First-principles data

At the PBE level, ordered Ge0.5Sn0.5S0.5Te0.5 (P4/mmm) (P = 3 GPa) shows a volume of 25 Å³ per atom.
According to LDA, CdMnPI (Cm) ((001) biaxial strain, ε = -2%) has a volume of 23 Å³ per atom.
At the r2SCAN level, TaWMoN3 (R3) ((0001) biaxial strain, ε = -1.5%) shows a volume of 10 Å³ per atom.
According to SevenNet-l3i5+D3(BJ) (machine-learned potential), SnS2 (tin disulfide) (I-42d) has a volume of 27 Å³ per atom.
According to PBE, ordered Ba0.5Sr0.5HfO3 (Fm-3m) ((001) biaxial strain, ε = -2.4%) has a volume of 14 Å³ per atom.
According to PET-OMat-S (machine-learned potential), α-tantalum hemicarbide (P-3m1) ((0001) biaxial strain, ε = +2%) has a volume of 14 Å³ per atom. Experiment gives unstrained Ta2C (P-3m1) a volume of 13.77 Å³/atom (293 K, diffraction).
According to GFN1-xTB (tight binding), InB7N8 (Amm2) (P = 2 GPa) has a volume of 10 Å³ per atom.
According to PBE+D3(BJ), NbVW2S4Se4 (P-6m2) has a volume of 19 Å³ per atom.
According to PET-MAD-S 1.6 (machine-learned potential), TiNbGe2Si2 (C2) (-1% uniaxial deformation along [100]) has a volume of 15 Å³ per atom.
According to PBEsol, AuAgTe4 (P2/c) (-3% biaxial strain in the (100) plane) has a volume of 26 Å³ per atom. When unstrained AuAgTe4 (P2/c) is measured, the volume is 27.76 Å³/atom (diffraction).
At the PBEsol level, tetragonal hafnia (P = 20 GPa) shows a volume of 10 Å³ per atom. When HfO2 (P21/c) at ambient pressure is measured, the volume is 11.53 Å³/atom (diffraction).
At the PET-OMat-S+D3(BJ) (machine-learned potential) level, SnSSe (C2/m) (-1% uniaxial deformation along [010]) shows a volume of 24 Å³ per atom.
According to SCAN, CaCl2 (P42/mnm) (at 1.5 GPa) has a volume of 27 Å³ per atom. In the lab, CaCl2 (Pnnm) at ambient pressure shows a volume of 28.09 Å³/atom (diffraction).
According to EAM (force field), hcp Ta (P63/mmc) (remark: doubtful: it relaxed to a cell whose proportions differ from the given one's by over 8%) has a volume of 18 Å³ per atom. In the lab, Ta (P-421m) shows a volume of 18.41 Å³/atom (diffraction).
At the SevenNet-l3i5 (machine-learned potential) level, Ce2TiO6 (P-3m1) shows a volume of 12 Å³ per atom.
At the PBE level, AgAlSeS (I2_12_12_1) shows a volume of 23 Å³ per atom.
At the PET-OMat-S (machine-learned potential) level, TaNbO5 (Pm) (-2% uniaxial deformation along [001]) shows a volume of 14 Å³ per atom.
According to PET-OMat-S (machine-learned potential), MnWSi2 (Amm2) has a volume of 13 Å³ per atom.
At the PET-OMat-S (machine-learned potential) level, cubic perovskite cesium manganese fluoride shows a volume of 17 Å³ per atom.
At the r2SCAN level, ordered Ga0.5Al0.5As0.5Sb0.5 (R3m) shows a volume of 26 Å³ per atom.
According to optB88-vdW, LiPF6 (lithium hexafluorophosphate) (R-3) has a volume of 10 Å³ per atom.
According to PET-OMat-S (machine-learned potential), ordered CeCl1.5Br1.5 (Pm) (-3.6% uniaxial deformation along [010]) has a volume of 29 Å³ per atom.
At the PET-MAD-S 1.6 (machine-learned potential) level, δ′-dititanium nitride ((001) biaxial strain, ε = -0.8%) shows a volume of 12 Å³ per atom. In experiments on unstrained Ti2N (I41/amd), the volume is 12.58 Å³/atom (diffraction).
According to PET-OMat-S (machine-learned potential), ordered ZnS0.5Se0.5 (Pmn2_1) has a volume of 22 Å³ per atom.
At the PBEsol level, KYCdN2 (P-4m2) shows a volume of 22 Å³ per atom.
At the r2SCAN level, FeB2 (iron diboride) (Pnma) ((010) biaxial strain, ε = +1%) shows a volume of 7 Å³ per atom. Measurements on unstrained FeB2 (P6/mmm) find a volume of 8.12 Å³/atom (diffraction).
At the PBEsol level, Zn2SiO4 (zinc silicate) (Pbam) shows a volume of 9 Å³ per atom. Measurements on Zn2SiO4 (R-3) find a volume of 12.46 Å³/atom (diffraction).
At the PET-OMAD-S (machine-learned potential) level, ilmenite-type lithium metaarsenate ((0001) biaxial strain, ε = +0.8%) shows a volume of 10 Å³ per atom. When unstrained LiAsO3 (R-3) is measured, the volume is 9.48 Å³/atom (diffraction).
According to SevenNet-l3i5 (machine-learned potential), NaCl-type cerium phosphide has a volume of 24 Å³ per atom. Experimentally, CeP (Fm-3m) has a volume of 25.63 Å³/atom (diffraction).
At the PBE level, ordered CdMnSe0.5Te1.5 (P3m1) shows a volume of 26 Å³ per atom.
At the PET-OMat-S (machine-learned potential) level, wurtzite beryllium telluride (P6_3mc) (+1.5% uniaxial deformation along [11-20]) shows a volume of 23 Å³ per atom.
At the PBE level, ordered K0.5Li0.5NbO3 (R3) shows a volume of 16 Å³ per atom.